First-principles data

Q: What does PET-OMAD-S (machine-learned potential) give for rock-salt LuS in Fm-3m?
A: The Voigt–Reuss–Hill shear modulus is 31.36 GPa, the Young's modulus (Voigt–Reuss–Hill average) is 86.35 GPa, the second-order elastic constant C11 is 244.4 GPa, the second-order elastic constant C12 is 52.88 GPa, the second-order elastic constant C44 is 11.39 GPa and the polycrystalline Poisson's ratio ν (Hill average) is 0.377.

Task: estimate the PBE+U result for CaV2O4 in Pnma.
Answer: net magnetic moment μ 0.00 μ_B/atom

Q: What does TPSS give for MnFeBiSrO₆ in R3, No. 146?
A: The net magnetic moment μ is 0.80 μ_B/atom.

As measured, unstrained HgBaGeSe4 (Ama2) has an optical gap of 2.49 eV (at an unstated temperature).
Task: estimate the HSE06@PBE result for HgBaGeSe₄ in Ama2, No. 40 (+3.6% shear deformation between [001] and [010]).
Answer: computed E_gap 2.21 eV

Task: estimate the HSE06@PBE result for high-temperature LaBO₃.
Answer: computed E_gap 7.09 eV

Task: estimate the DFT (r2SCAN) result for Y2Au2MgSn in P3m1.
Answer: unit-cell parameter a 4.616 Å, lattice constant c 7.691 Å, theoretical density 8.365 g/cm3 and average nearest-neighbor distance ⟨dNN⟩ 2.848 Å

Q: What does r2SCAN+rVV10 give for WZr₂SiO₈ in R3m, No. 160 (remark: doubtful: a missing or small moment may come from starting with too little spin, or none)?
A: The density of states within about 0.4 eV of the Fermi energy is 0.350 states/eV per atom.

Task: estimate the PET-MAD-S 1.6 (machine-learned potential) result for AlInScN₃ in P3m1, No. 156.
Answer: Voigt–Reuss–Hill shear modulus 134.0 GPa, Young's modulus (Voigt–Reuss–Hill average) 333.8 GPa, second-order elastic constant C11 418.7 GPa, second-order elastic constant C12 140.4 GPa, second-order elastic constant C13 95.83 GPa and second-order elastic constant C33 462.9 GPa

In the lab, CoFe (CsCl type (B2), Pm-3m) shows a saturation moment per atom of 2.35 μB (atomically ordered).
Task: estimate the DFT (PBE) result for CoFe in R-3m.
Answer: net magnetic moment μ 1.99 μ_B/atom

Q: What does DFT (PBEsol) give for NbTaMnO₆ in P4₂nm, No. 102?
A: The V/N is 11.6 A^3/atom.

Q: What does GFN1-xTB (tight binding) give for ordered Sn₀.₅Si₄.₅C in P3, No. 143 (under biaxial strain of -2% in the (0001) plane)?
A: The computed E_gap is 0.61 eV.

Q: What does DFT-LDA give for ReMgSrBaO₆ in F-43m, No. 216?
A: The computed E_gap is 0.00 eV.

Task: estimate the PET-OMat-S (machine-learned potential) result for Si₇C in Amm2, No. 38 (under biaxial strain of -3.6% in the (001) plane).
Answer: V/N 16.9 A^3/atom

Q: What does rigid-ion Morse (force field) give for ZrFe₂BaO₆ in P4/mmm, No. 123 (remark: without LO-TO splitting)?
A: The maximum zone-center phonon frequency (no LO-TO splitting) is 881 cm^-1.

Task: estimate the DFT (PBE) result for WSe3 in P21/c.
Answer: V/N 33.6 A^3/atom

Q: What does DFT (PBE) give for ordered In₀.₅Al₀.₅As₀.₅Sb₀.₅ in Pmm2, No. 25 (under biaxial strain of +2.4% in the (001) plane)?
A: The lowest zone-center optical phonon frequency (negative if imaginary) is 59.47 cm^-1.